Calculated properties

WMo3S7Se (P3m1), neutral molybdenum antisite on the tungsten site, 48-atom cell, from the pure elements by PBE+D3(BJ) -> formation energy E_f -0.19 eV
Rb2TeCl6 (Fm-3m) by GW (G₀W₀@PBE) -> computed band gap 3.74 eV [expt.: optical gap = 2.38 eV (300 K, diffuse reflectance)]
W3MoO12 (P4) by PBE -> a 5.308 Å, c lattice constant 8.050 Å
alpha-alane (AlH3), (11-20) slab, 4.5 Å film by r²SCAN+D3(BJ) -> electron affinity 3.17 eV
B2 CoAl (Pm-3m), (110) surface, 8.1 Å film by LDA (remark: doubtful: it includes the strain energy of another functional's geometry) -> specific surface energy 2.72 J/m²
TiPtSi2 (Pmn21), (100) surface, 4.0 Å film by PBEsol -> specific surface energy 1.36 J/m²
InGa3Te4 (I-42m) by PBEsol -> cell volume per atom 27.4 Å3/atom
NbSnS4 (P2/m), neutral tin self-interstitial, 24-atom cell, from the pure elements by PBE (remark: doubtful: it includes the strain energy of another functional's geometry) -> formation energy E_f 0.74 eV
MgCdHg3ZnTe6 (P1) by LDA -> calculated density 6.761 g cm⁻³, mean NN distance 2.702 Å, a 7.385 Å, unit-cell edge length b 7.761 Å, c lattice constant 7.764 Å, mean interatomic distance between cadmium and its 4 nearest neighbouring atoms 2.773 Å
CuPt-ordered InGaSb2 (R3m), Sn substituting for Sb (next to 3 Ga and 1 In), 1 in 14 by LDA -> a 4.405 Å, c lattice constant 21.86 Å, avg. dopant–NN distance (4 neighbors) 2.653 Å, volume change per atom -0.423 %
PbCdSe2 (R-3m) by PBEsol -> lowest Γ-point phonon frequency excluding acoustic modes (imaginary reported as negative) 62.31 cm-1
PtCo2Si6 (Immm), (001) surface, 11.5 Å film by vdW-DF-cx (remark: doubtful: it includes the strain energy of another functional's geometry) -> specific surface energy 2.14 J/m²
W2GeSi3 (Amm2) by SevenNet-l3i5 (machine-learned potential) -> cell volume per atom 14.1 Å3/atom
W (110) (Im-3m), 9.0 Å film by optB88-vdW -> density of states N(E) averaged over approximately E_F ± 0.2 eV 0.730 states/eV per atom
In7PAs6 (R3), substitutional lead impurity at the indium site (site 1 of 3), 1 in 14 by HSEsol (remark: doubtful) -> net magnetic moment of the simulation cell (spin only) 0.247 Bohr magnetons, highest spin moment of any atom 0.024 Bohr magnetons
VNbO4 (P-421m) by PBEsol -> a 4.679 Å, c lattice constant 5.895 Å, calculated density 5.349 g cm⁻³, mean NN distance 1.964 Å, separation of the closest pair of atoms 1.941 Å
GeSiO4 (010) (Cmmm), 9.2 Å film by PBEsol -> electron affinity 5.63 eV
CuCrS2 (R3m), neutral S interstitial, 28-atom cell by HSE03 -> computed max. energy gap near E_F 1.012 eV, computed energy gap between occupied and unoccupied states 1.012 eV, net magnetic moment of the simulation cell (spin only) 21 Bohr magnetons, highest spin moment of any atom 3.117 Bohr magnetons [expt.: CuCrS2 (R3m): band gap = 0.83 eV (nanostructure, UV-vis-NIR absorption)]
Sr2FePtO6 (P4/mmm) by PBE -> net spin moment 0.46 μB/atom
Ta2O5 (Cmmm), (010) surface, 13.0 Å film by SCAN (remark: doubtful: it includes the strain energy of another functional's geometry) -> specific surface energy 0.81 J/m²
Hf4N3 (I4/mmm), (100) surface, 4.5 Å film by PBEsol -> specific surface energy 1.77 J/m²
beta-Li3Sb, neutral lithium-site vacancy (next to 8 Li), 32-atom cell, Sb-rich by PET-OMat-S (machine-learned potential) -> formation energy E_f -0.10 eV
MgV2O6 (C2/m) by PBEsol -> a 9.872 Å, unit-cell edge length b 3.460 Å, c lattice constant 7.001 Å, calculated density 3.116 g cm⁻³, mean NN distance 1.737 Å, β (conventional cell) 98.07 degrees [expt.: a = 9.279, b = 3.502, c = 6.731 Å (powder, X-ray diffraction, on the paper's own axes)]
TaTi2Si3C6 (P3m1) by LDA (remark: doubtful: it includes the strain energy of another functional's geometry) -> ΔE_f -0.13 eV atom⁻¹